Calculated properties

Task: estimate the DFT-PBEsol result for HfGeO4 (hafnium germanate) (P-42_1m, tetragonal) (remark: without LO-TO splitting).
Answer: top zone-centre optical mode 816 cm^-1

Task: estimate the PET-MAD-S 1.6 (machine-learned potential) result for AlCu (Pmmn) (+2.4% biaxial strain in the (010) plane) (remark: without LO-TO splitting).
Answer: top zone-centre optical mode 324 cm^-1

Task: estimate the Stillinger-Weber (force field) result for Hg6S2Se3Te (P3m1, trigonal) (remark: without LO-TO splitting).
Answer: top zone-centre optical mode 334 cm^-1

Q: What does PET-MAD-S 1.6 (machine-learned potential) give for CdHgSSe (R3m) (-2% biaxial strain in the (0001) plane) (remark: without LO-TO splitting)?
A: The top zone-centre optical mode is 261 cm^-1.

Q: What does DFT-PBEsol give for Sr2SbCl (P4/mmm, tetragonal) (remark: without LO-TO splitting)?
A: The top zone-centre optical mode is 249 cm^-1.

Q: What does PET-OMat-S (machine-learned potential) give for HfAgGe (I4/mmm, tetragonal) (remark: without LO-TO splitting)?
A: The top zone-centre optical mode is 202 cm^-1.

Task: estimate the DFT (LDA) result for MoSiC2 (P3m1, trigonal) (+3% uniaxial strain along [0001]) (remark: without LO-TO splitting).
Answer: top zone-centre optical mode 794 cm^-1

Q: What does PET-OMat-S (machine-learned potential) give for Y2Re4SnGeC2 (Amm2) (remark: without LO-TO splitting)?
A: The top zone-centre optical mode is 882 cm^-1.

Q: What does DFT-r2SCAN give for Zn2STe (P3m1) (-2.25% biaxial strain in the (11-20) plane) (remark: without LO-TO splitting)?
A: The top zone-centre optical mode is 316 cm^-1.

Task: estimate the PET-MAD-S 1.6 (machine-learned potential) result for ZrSi2C3 (P3m1, trigonal) (remark: without LO-TO splitting).
Answer: top zone-centre optical mode 882 cm^-1

Task: estimate the DFT-PBEsol result for AuZnGa (F-43m, cubic) (remark: without LO-TO splitting).
Answer: top zone-centre optical mode 157 cm^-1

Q: What does r2SCAN+rVV10 give for AlOCl (Pmmn) (-1% uniaxial strain along [100]) (remark: without LO-TO splitting)?
A: The top zone-centre optical mode is 823 cm^-1.

Q: What does DFT-PBEsol give for HfO2 (hafnium dioxide) (Pbcn, orthorhombic) (remark: without LO-TO splitting)?
A: The top zone-centre optical mode is 785 cm^-1.
Experimentally, HfO2 (monoclinic, P21/c) has a highest zone-centre phonon of 774 cm⁻¹ (highest Raman-active mode, Raman spectroscopy).

Q: What does PET-OMat-S (machine-learned potential) give for RuNi3Cu2Al4 (P3m1) (remark: without LO-TO splitting)?
A: The top zone-centre optical mode is 378 cm^-1.

Q: What does DFT-PBEsol give for HfNiSi (F-43m) (+3% biaxial strain in the (001) plane) (remark: without LO-TO splitting)?
A: The top zone-centre optical mode is 325 cm^-1.

Task: estimate the DFT-PBEsol result for EuGe2-type calcium disilicide (P-3m1, trigonal) (-2.25% biaxial strain in the (11-20) plane) (remark: without LO-TO splitting).
Answer: top zone-centre optical mode 458 cm^-1
Measurements on unstrained CaSi2 (layered Zintl phase, R-3m) find a highest zone-centre phonon of 415 cm⁻¹ (powder, Raman spectroscopy).

Q: What does Stillinger-Weber (force field) give for ZnHgSTe (R3m, rhombohedral) (remark: without LO-TO splitting)?
A: The top zone-centre optical mode is 399 cm^-1.

Q: What does PET-OMAD-S (machine-learned potential) give for zinc-blende aluminium antimonide (remark: without LO-TO splitting)?
A: The top zone-centre optical mode is 309 cm^-1.
In the lab, it shows a highest zone-centre phonon of 319 cm⁻¹ (infrared reststrahlen reflectivity).

Q: What does DFT-PBEsol give for LiPdGa2 (Fm-3m, cubic) (remark: without LO-TO splitting)?
A: The top zone-centre optical mode is 366 cm^-1.

Q: What does MACE-MPA-0 (machine-learned potential) give for LuInGa2O6 (Cm, monoclinic) (remark: without LO-TO splitting)?
A: The top zone-centre optical mode is 680 cm^-1.

Task: estimate the DFT-PBE result for ordered Sc0.5Ga0.5N (P3m1, trigonal) (+2% biaxial strain in the (11-20) plane) (remark: without LO-TO splitting).
Answer: top zone-centre optical mode 586 cm^-1

Q: What does PET-OMat-S+D3(BJ) (machine-learned potential) give for Cd2ZnSeTe2 (P3m1) (remark: without LO-TO splitting)?
A: The top zone-centre optical mode is 211 cm^-1.

Task: estimate the DFT-PBEsol result for In4BrClI2 (Cm) (at 1 GPa) (remark: without LO-TO splitting).
Answer: top zone-centre optical mode 119 cm^-1

Task: estimate the DFT-PBEsol result for rock-salt zirconium mononitride (-0.75% uniaxial strain along [001]) (remark: without LO-TO splitting).
Answer: top zone-centre optical mode 521 cm^-1